Calculated properties

GW (G0W0 from r²SCAN) predicts that orthorhombic S2Sc2Te (Immm, no. 71) (+3% equibiaxial strain in (001), other strain components zero) has a calculated smallest valence-to-conduction band gap at the same k-point of 2.639 eV.
PBE0 predicts that monoclinic Ag4Hg2S3SeSn2Te4 (Cm, no. 8) (at p = 2 GPa) has a calculated smallest valence-to-conduction band gap at the same k-point of 1.437 eV.
In experiments on MgO2Zn (alloy, P63mc), the band gap is 4.5 eV (film). hybrid DFT (HSE06) predicts that monoclinic MgO2Zn (C2/m, no. 12) (-1.5% (001) biaxial strain) has a calculated smallest valence-to-conduction band gap at the same k-point of 4.160 eV.
evGW@r²SCAN gives orthorhombic BiLi9Sb2 (Immm, no. 71) a calculated smallest valence-to-conduction band gap at the same k-point of 1.407 eV.
DFT (LDA) gives tetragonal GeO8Ti2Zr (I-42m, no. 121) a calculated smallest valence-to-conduction band gap at the same k-point of 2.680 eV.
LC-ωPBE predicts that triclinic HfS5TeZr2 (P1, no. 1) (+2% (001) biaxial strain) has a calculated smallest valence-to-conduction band gap at the same k-point of 6.628 eV.
hybrid DFT (HSE06) gives tetragonal GeO4Ti (I-4, no. 82) (+1.5% (001) biaxial strain) a calculated smallest valence-to-conduction band gap at the same k-point of 6.334 eV.
Experimentally, unstrained Bi2Se3 (tetradymite, R-3m) has a band gap of 0.27 eV (298 K). hybrid DFT (HSE06) gives orthorhombic Bi2Se3 (Pnma) (+1.5% uniaxial strain along [010], other dimensions held) a calculated smallest valence-to-conduction band gap at the same k-point of 1.483 eV.
hybrid DFT (HSE06) gives MgIn2Se2Te2 (C2) a calculated smallest valence-to-conduction band gap at the same k-point of 1.890 eV and a hole effective mass (harmonic mean over directions) of 0.328 mₑ.
TPSS predicts that β-germanium disulfide has a calculated smallest valence-to-conduction band gap at the same k-point of 2.560 eV.
DD-r²SCANH predicts that trigonal Al3As2In3P4 (P3m1, no. 156) (+2% (0001) biaxial strain) has a calculated smallest valence-to-conduction band gap at the same k-point of 1.865 eV.
hybrid DFT (HSE06) gives triclinic CGe4SiSn4 (P1, no. 1) (+0.5% (001) biaxial strain) a calculated smallest valence-to-conduction band gap at the same k-point of 0.342 eV.
DFT (r2SCAN) gives monoclinic Ba4O5Sr (C2/m, no. 12) a calculated smallest valence-to-conduction band gap at the same k-point of 2.485 eV.
In experiments on unstrained GaSe (P63/mmc), the smallest direct gap is 1.97 eV (powder, diffuse reflectance). HSE06+D3 gives β-GaSe (P63/mmc) (+0.5% uniaxial strain along [0001]) a calculated smallest valence-to-conduction band gap at the same k-point of 1.962 eV, a median optical transition energy of 5.853 eV, a strain energy per atom of 0.049 meV atom⁻¹ and a stress along the uniaxial loading direction (positive for tension) of 0.068 GPa.
r²SCAN+D3(BJ) gives triclinic C9H8BrNS (P-1, no. 2) a calculated smallest valence-to-conduction band gap at the same k-point of 2.180 eV.
DFT-PBEsol gives Zn3Y2O6 (R3m) a calculated smallest valence-to-conduction band gap at the same k-point of 1.417 eV.
hybrid DFT (HSE06) predicts that matlockite-type BrFPb has a calculated smallest valence-to-conduction band gap at the same k-point of 3.505 eV.
hybrid DFT (HSE06) gives monoclinic As3PSn2Zn2 (C2, no. 5) a calculated smallest valence-to-conduction band gap at the same k-point of 0.915 eV.
rev-vdW-DF2 gives TiNBr (R-3m) (+1.5% biaxial strain in the (0001) plane, other dimensions held) a calculated smallest valence-to-conduction band gap at the same k-point of 1.230 eV.
M08-HX predicts that monoclinic C4H7BrINS2 (Cc, no. 9) (-1.5% uniaxial strain parallel to [100]) has a calculated smallest valence-to-conduction band gap at the same k-point of 5.973 eV.
DFT (r2SCAN) predicts that orthorhombic B3InN4 (Amm2, no. 38) (+1.5% (010) biaxial strain) has a calculated smallest valence-to-conduction band gap at the same k-point of 1.153 eV.
DFT-PBEsol predicts that Y2NbVO8 (I-4m2) (+1% biaxial strain in the (110) plane, other dimensions held) has a calculated smallest valence-to-conduction band gap at the same k-point of 3.297 eV.
DFT-PBEsol gives rhombohedral Al4O12Ti2Zr (R-3, no. 148) (+1.5% uniaxial strain parallel to [11-20]) a calculated smallest valence-to-conduction band gap at the same k-point of 3.252 eV.
Experiment gives unstrained CsBi4Te6 (C2/m) a band gap of 0.1 eV (powder, 295 K, infrared diffuse reflectance). hybrid DFT (HSE06) predicts that monoclinic cesium bismuth telluride (C2/m, no. 12) (+2% equibiaxial strain in (100), other strain components zero) has a calculated smallest valence-to-conduction band gap at the same k-point of 0.889 eV, a strain energy per atom of 5.146 meV atom⁻¹ and an average in-plane stress (tensile positive) of 1.007 GPa.
hybrid DFT (HSE06) predicts that cubic HfO6Pb2Sn (Fm-3m, no. 225) has a calculated smallest valence-to-conduction band gap at the same k-point of 3.709 eV and a hole effective mass (harmonic mean over directions) of 0.541 mₑ.
TASK predicts that rhombohedral BiRbS2 (R-3m, no. 166) has a calculated smallest valence-to-conduction band gap at the same k-point of 2.794 eV.
Experiment gives C24H12 (P21/c) an optical gap of 2.8 eV (film, 100 nm, electron energy-loss spectroscopy). M06-2X gives coronene (C24H12) (at p = 4 GPa) a calculated smallest valence-to-conduction band gap at the same k-point of 5.079 eV.
evGW0@r²SCAN gives monoclinic Br2ISn (C2/m, no. 12) a calculated smallest valence-to-conduction band gap at the same k-point of 4.598 eV.
DFT (r2SCAN) gives monoclinic CdMg2Te4Zn (Cm, no. 8) (-1% uniaxial strain parallel to [001]) a calculated smallest valence-to-conduction band gap at the same k-point of 1.944 eV.
DFT (r2SCAN) predicts that rhombohedral AlAs7B6 (R3, no. 146) has a calculated smallest valence-to-conduction band gap at the same k-point of 2.493 eV.
r²SCAN+rVV10+SOC predicts that triclinic Bi2C15O15W3 (P-1, no. 2) (at p = 1.5 GPa) (remark: doubtful: the cell isn't fully relaxed) has a calculated smallest valence-to-conduction band gap at the same k-point of 1.845 eV.
MS0 predicts that orthorhombic Ba4GaO8Ta (Cmmm, no. 65) has a calculated smallest valence-to-conduction band gap at the same k-point of 3.914 eV.